DFT results

1. orthorhombic ordered Ta0.5Nb0.5P (space group Imm2), +1% uniaxial strain along [100], other dimensions held: PBEsol ΔE vs. the undeformed cell 1.626 meV/atom, longitudinal stress in uniaxial tension (+) or compression (−) 3.294 GPa
2. rhombohedral TlSbPBr (space group R3m): WC density of states N(E) averaged over approximately EF ± 0.2 eV 0.131 states/eV per atom
3. hexagonal Mg2PCl (space group P-6m2): PET-MAD-S 1.6 (machine-learned potential) lowest zone-centre optic mode frequency (negative when imaginary) 78.85 cm^-1
4. WVS2Se2 (space group P-3m1): LDA computed band gap 0.00 eV
5. trigonal Rb2PdC2 (rubidium palladium carbide) (space group P-3m1): PW91 computed band gap 1.54 eV; vs expt.: optical gap 2.77 eV (at the absorption edge's inflection point, at an unstated temperature, by diffuse reflectance, on a powder)
6. monoclinic ordered NiGe0.125Si0.875 (space group Cm), -1.6% biaxial strain in the (001) plane: r2SCAN a-axis length 11.03 Å, b 6.558 Å, c-axis length 5.248 Å, calculated density 6.466 g/cm3, mean nearest-neighbour (NN) spacing 2.267 Å, min. Ge–1NN distance 2.313 Å
7. wurtzite ZnS (space group P63mc): GW (G0W0 from PBE) computed band gap 3.22 eV; vs expt.: band gap 3.91 eV (2H, 2 K, gap at Gamma)
8. cubic BaSrTiSnO6 (space group F-43m), -4.5% biaxial strain in the (001) plane: rigid-ion Morse (force field) ΔE vs. the undeformed cell 50.88 meV/atom, mean in-plane normal stress in the tension-positive convention -15.07 GPa